DFT results

As measured, MnSi (P213) has a saturation moment per atom of 0.2 μB (cubic B20, single crystal, SQUID magnetometry). When B20 MnSi (space group P213) is calculated with LDA, the magnetic moment is 0.51 μB/atom.